Simulation summary

[DFT-r2SCAN] MnCuP4 in P2/m, #10: density = 4.878 g/cm³, mean distance to the closest neighbouring atom = 2.236 Å, unit cell dimension a = 5.010 Å, length of lattice vector b = 2.872 Å, length of lattice vector c = 5.735 Å, angle between the a and c axes of the conventional cell = 90.76 deg
[DFT-r2SCAN] Zr5NbC2N4 in P-6m2, #187: density = 7.178 g/cm³, mean distance to the closest neighbouring atom = 2.271 Å, unit cell dimension a = 3.182 Å, length of lattice vector c = 16.59 Å, mean bond length between the Nb site and its 6 nearest neighbours = 2.245 Å
[DFT-r2SCAN] magnesium carbodiimide in R-3m, #166: density = 2.459 g/cm³, mean distance to the closest neighbouring atom = 1.467 Å, unit cell dimension a = 3.264 Å, length of lattice vector c = 14.12 Å, minimum distance from Mg to any other atom = 2.198 Å; vs measured: a = 3.273, c = 14.128 Å (powder X-ray diffraction)
[DFT-r2SCAN] TiCu2 in P6/mmm, #191: density = 7.438 g/cm³, mean distance to the closest neighbouring atom = 2.468 Å, unit cell dimension a = 4.226 Å, length of lattice vector c = 2.526 Å, mean bond length between the Cu site and its 11 nearest neighbours = 2.623 Å
[DFT-HSE06] Cs2K2ZnBi2 in R-3m, #166: density = 3.880 g/cm³, mean distance to the closest neighbouring atom = 3.247 Å, unit cell dimension a = 6.473 Å, length of lattice vector c = 29.27 Å, average Bi-site bond length (first coordination sphere) = 2.577 Å
[DFT-r2SCAN] CaPdAuZn in R3m, #160: density = 8.298 g/cm³, mean distance to the closest neighbouring atom = 2.701 Å, unit cell dimension a = 4.429 Å, length of lattice vector c = 14.45 Å, mean bond length between the Au site and its 10 nearest neighbours = 2.879 Å
[DFT-r2SCAN] dicobalt silicide in Fm-3m, #225, under biaxial strain of -2% in the (001) plane: density = 6.903 g/cm³, mean distance to the closest neighbouring atom = 2.252 Å, min. Si–1NN distance = 2.252 Å, largest Si–ligand distance in the first coordination shell = 2.252 Å, ε_⊥ (normal to the (001) plane) = 2.444 %; vs measured: unstrained Co2Si (α (orthorhombic), Pnma): density = 7.42 g/cm³
[DFT-r2SCAN] Y2RuZn2 in I4/mmm, #139: density = 6.781 g/cm³, mean distance to the closest neighbouring atom = 2.816 Å, unit cell dimension a = 3.398 Å, length of lattice vector c = 17.37 Å, mean bond length between the Y site and its 14 nearest neighbours = 3.188 Å
[DFT-r2SCAN] In2AlGa3N6 in P1, #1: density = 6.109 g/cm³, mean distance to the closest neighbouring atom = 1.953 Å, unit cell dimension a = 5.644 Å, length of lattice vector b = 5.672 Å, length of lattice vector c = 5.691 Å, mean bond length between the N site and its 4 nearest neighbours = 2.013 Å
[DFT-HSE06] BaRhAsO6 in P312, #149: density = 5.367 g/cm³, mean distance to the closest neighbouring atom = 1.940 Å, unit cell dimension a = 5.046 Å, length of lattice vector c = 5.769 Å, mean bond length between the As site and its 6 nearest neighbours = 1.833 Å
[DFT-r2SCAN] CdZn6Se7 in R3m, #160: density = 5.327 g/cm³, mean distance to the closest neighbouring atom = 2.462 Å, unit cell dimension a = 4.045 Å, length of lattice vector c = 69.78 Å, mean bond length between the Se site and its 4 nearest neighbours = 2.484 Å
[DFT-HSE06] CsNaTe in P-6m2, #187: density = 3.613 g/cm³, mean distance to the closest neighbouring atom = 3.378 Å, unit cell dimension a = 5.242 Å, length of lattice vector c = 5.476 Å, mean bond length between the Te site and its 3 nearest neighbours = 3.026 Å